Cd4ZnSe5 [R-3m] was studied in r²SCAN, where its average DOS within approximately ±0.2 eV of the Fermi level equals 0.212 states/eV per atom.

Within MACE-MPA-0 (machine-learned potential), NbPt [Amm2] is found to have a ΔE_f of -0.5 eV/atom.

La₂Ru₄ZnSi₃ [P4̄m2] was studied in r²SCAN, where its density ρ equals 7.781 g/cm^3, its average nearest-neighbor distance equals 2.590 Å, its unit cell dimension a equals 4.281 Å, its cell parameter along the c axis equals 9.686 Å and its mean distance between the Si site and its first-shell neighbors equals 2.441 Å.

Cd4MgSe2Te3 [R3m] was studied in PBEsol, where its cell volume per atom equals 31 Å3/atom.

Within PBEsol, elpasolite Cs₂NaLuBr₆ [Fm3̄m] is found to have a bulk modulus of 18 GPa.

B₇P₂Bi₃Sb₂ [R3m] was studied in PBEsol, where its lowest Γ-point phonon frequency excluding acoustic modes (imaginary reported as negative) equals 40.85 1/cm.

GeAs₄STe₆ [P3̄m1] (keeping the GeSb₄STe₆ lattice) was studied in rVV10 (remark: without LO-TO splitting), where its top zone-centre optical mode equals 190 1/cm.

HfSSe [P3m1] was studied in PBEsol0, where its theoretical minimum direct energy gap equals 2.530 eV.

Within PBEsol, MgPb₃SnS₅ [R3m] is found to have an isotropic shear modulus μ (Hill approximation) of 31.82 GPa, a VRH Young's modulus of 81.68 GPa, an elastic constant C11 of 97.57 GPa, an elastic constant C12 of 39.02 GPa, an elastic constant C13 of 49.09 GPa and an elastic constant C33 of 96.87 GPa.

Mg₃HfPd₄ [P4/mmm] was studied in PET-OMat-S (machine-learned potential), where its cell volume per atom equals 17 Å3/atom.

MgCd₃Te₄ [P3m1] (+2% uniaxial deformation along [11̄00], cell otherwise fixed) was studied in r²SCAN, where its strain energy per atom equals 2.519 meV atom⁻¹ and its uniaxial stress (tension positive) equals 1.144 GPa.

Within LDA, KMgBi [P4/nmm] (at 4 GPa) is found to have a lowest Γ-point phonon frequency excluding acoustic modes (imaginary reported as negative) of 57.72 1/cm.

Within r²SCAN, Y₂PBi [P4/nmm] (remark: without LO-TO splitting) is found to have a top zone-centre optical mode of 335 1/cm.

beta-Si₃N₄ was studied in r²SCAN, where its cell volume per atom equals 10 Å3/atom. Measurements on it find a volume of 10.39 Å³/atom (200 K, diffraction).

Within r²SCAN, CdInGaSe₂Te₂ [C2] (at 2 GPa) is found to have a cell volume per atom of 30 Å3/atom.

Within MACE-MPA-0 (machine-learned potential), HfNb₂N [P4/nmm] is found to have a lowest Γ-point phonon frequency excluding acoustic modes (imaginary reported as negative) of 56.21 1/cm.

Within vdW-DF2, CaMgVI₆ [P312] is found to have a net magnetic moment μ of 0.3 Bohr magnetons per atom.

CuCd₂InSe₄ [Cm] (+1% biaxial strain parallel to (010)) was studied in SevenNet-0 (machine-learned potential), where its lowest Γ-point phonon frequency excluding acoustic modes (imaginary reported as negative) equals 33.95 1/cm.

MgScZr [P4/nmm] was studied in PBEsol, where its cell volume per atom equals 23 Å3/atom.

Fe₃Cu₃Sb₂As [P6̄] was studied in PBEsol (remark: not the ground state), where its ΔE_f equals 0.3 eV/atom.

CuAu2In [P4/mmm] was studied in r²SCAN, where its basal-plane ρλ equals 9.227 10⁻¹⁶ Ω m² and its ρλ along the c-axis equals 8.675 10⁻¹⁶ Ω m².

ZnCd4S2Se3 [R3m] (-2% biaxial strain in the (0001) plane) was studied in LDA, where its theoretical E_gap equals 0.5 eV.

Within PBEsol, BaLaZnIn₃ [P3m1] is found to have a ΔE_f of -0.5 eV/atom.

Within PBEsol, YSAt [P2₁/m] is found to have a m_e* of 1.04 m₀.

WFe₅ [P6̄2m] (keeping the WNi₅ lattice) was studied in r²SCAN, where its net magnetic moment μ equals 1.7 Bohr magnetons per atom.

MgYZn₂In [F222] was studied in PET-OMat-S (machine-learned potential), where its cell volume per atom equals 21 Å3/atom.

Within LDA, TiAuAl [F4̄3m] is found to have a cell volume per atom of 18 Å3/atom.

Within OFR2, CrSi₂ [P4/mmm] (remark: not the ground state) is found to have an average DOS within approximately ±0.2 eV of the Fermi level of 0.349 states/eV per atom, an average band velocity magnitude at E_F of 4.233 10⁵ m/s, a near-E_F spin polarization of -46.20 % and a largest local spin magnetic moment μ_spin of 1.752 Bohr magnetons.

SrCaAl₄Pt₂Pb₂ [Amm2] was studied in N12, where its ΔE_f equals -0.5 eV/atom.

1T-NbTe2 [P-3m1] was studied in HSE06+D3(BJ), where its average DOS within approximately ±0.2 eV of the Fermi level equals 0.489 states/eV per atom and its average band velocity magnitude at E_F equals 5.929 10⁵ m/s.

Ti₂Cr [Cmcm] (at 4 GPa) was studied in r²SCAN (remark: without LO-TO splitting), where its top zone-centre optical mode equals 286 1/cm.

Within r²SCAN, MgSe [Cmc21] is found to have a unit cell dimension a of 4.216 Å, a lattice parameter b of 7.302 Å, a cell parameter along the c axis of 6.805 Å, a density ρ of 3.274 g/cm^3, an average nearest-neighbor distance of 2.570 Å and a mean nearest-neighbour (NN) distance of magnesium for a coordination number of 4 of 2.572 Å. In the lab, MgSe (phase not stated) shows a density of 4.21 g/cm³.